- Lu5Se6S2 [#212], (210)-oriented surface: RPBE (remark: relaxed again to a volume 9% larger than its try's) H adsorption energy (RPBE) -0.37 eV, RPBE E_ad(OH) -0.76 eV, ΔE_H* − ΔE_OH* from RPBE 0.39 eV
- Cs2ZnBe2Te4 [#72]: r²SCAN+rVV10 ⟨γ⟩_Wulff 0.31 J/m2, largest {hkl} Wulff area fraction 50 %, Wulff shape flatness 1.03, Wulff shape elongation 1.09, equilibrium crystal shape (ECS) sphericity Ψ 0.93, E_form (5 nm NP) -0.716 eV per atom
- CdBeS2 [#122]: r²SCAN+rVV10 E_hull (compound itself excluded from the hull) 29 meV per atom
- Na2MnPt3 [#166], neutral vacant Mn site: r2SCAN total magnetic moment difference (cell with one vacancy minus perfect cell) 4.56 μ_B
- Ac3Sc2AsS6 [Cmc21]: r²SCAN+rVV10 mean atomic volume 26 A^3/atom
- NiPd3AlSi3 [#146], (11-23)-oriented surface, non-spin-polarized: r2SCAN surface energy σ 0.9 J/m2
- NaLi17Cu9Sn9 [#156]: a learned potential, on slabs that it relaxed and DFT didn't area-weighted surface energy of the Wulff shape (MLIP-relaxed slabs, no DFT relaxation) 0.57 J/m2, fractional contribution of the dominant facet family to the Wulff surface area, using MLFF-relaxed rather than DFT-relaxed slabs 53 %, equilibrium morphology flatness from MLFF-optimised slabs without DFT re-optimisation 2.19, elongation of the Wulff polyhedron based on surface slabs relaxed by a machine-learned force field instead of DFT 1, sphericity Ψ of the Wulff construction from slabs optimized with a machine-learned interatomic potential and not with DFT 0.79
- Ba7PoS6 [R-3]: HSE06 calculated energy gap 2.6 eV
- Li3Zn4VS8 [#81]: r2SCAN calculated energy gap 0.9 eV
- ScHf5N5 [C2/m]: HSE06 calculated energy gap 0.0 eV
- LiInO2 [#25]: HSE06 calculated minimum direct band gap 3.38 eV, calculated SOC-corrected band gap 2.92 eV [lab value: LiInO2 (tetragonal, I41/amd): band gap = 4.0 eV (powder, UV-vis diffuse reflectance)]
- LiRhAl2 [#67]: PBEsol ΔE_f -0.6 eV per atom
- Mg3Zn7F20 [Cmmm]: HSE06 calculated energy gap 6.5 eV
- ScHfO3F [#14]: r²SCAN+rVV10 net spin moment 0.0 μ_B/atom
- Mn15FeV4N20 [#81], neutral vacant N site: r2SCAN total magnetic moment difference (cell with one vacancy minus perfect cell) 1.01 μ_B
- Sr3Ca2Pb3 [#193], (10-12)-oriented surface: r2SCAN surface energy σ 0.5 J/m2
- Hf3N4 [#166]: r²SCAN+rVV10 calculated energy gap 1.4 eV [lab value: Hf3N4 (cubic (c-Hf3N4), I-43d): band gap = 1.8 eV]
- Li6UZr2N6 [#162]: r2SCAN mean atomic volume 11 A^3/atom
- Bi7Se11 [#166]: r²SCAN+rVV10 modulus of rigidity 15 GPa, E-modulus 40 GPa
- Ni9Si [P-1]: r2SCAN mean atomic volume 10 A^3/atom
- cubic antiperovskite Ca3SbN, (210)-oriented surface: r²SCAN+rVV10 surface energy σ 1.2 J/m2
- LuBeAl20B41 [P-6]: r2SCAN mean atomic volume 9 A^3/atom
- CaMgBiI [#166]: HSE06 calculated energy gap 1.9 eV
- RbSrRu3RhAs4 [#25]: r2SCAN modulus of rigidity 30 GPa, E-modulus 78 GPa
- hexagonal GdInO3, (11-20)-oriented surface: r2SCAN E_vac − E_VBM 5.9 eV
- K3AgTe [R3c]: r²SCAN+rVV10 B_0 8 GPa
- P2Se3 [#14]: HSE06+D3 ΔE_f -0.1 eV per atom
- KNa3B32P36 [#115]: r²SCAN, with faces that a learned potential relaxed and DFT didn't formation energy of a 5 nm nanoparticle from MLIP-relaxed slabs (no DFT relaxation) -0.317 eV per atom
- ordered Ge0.0625Si0.9375C [#156]: r²SCAN+rVV10 mean atomic volume 10 A^3/atom
- Ir2CuB2 [C2]: r2SCAN D_calc 11.32 g cm⁻³, crystal binding energy relative to isolated atoms 6.23 eV per atom, D(E_F) 0.221 per eV per atom
- YPd [#62]: r2SCAN D_calc 7.29 g cm⁻³, E_hull (compound itself excluded from the hull) -63 meV per atom, crystal binding energy relative to isolated atoms 5.03 eV per atom, D(E_F) 0.66 per eV per atom
- ScTiRu4AlSi [P4/mmm], (111) surface: r2SCAN surface energy σ 2.4 J/m2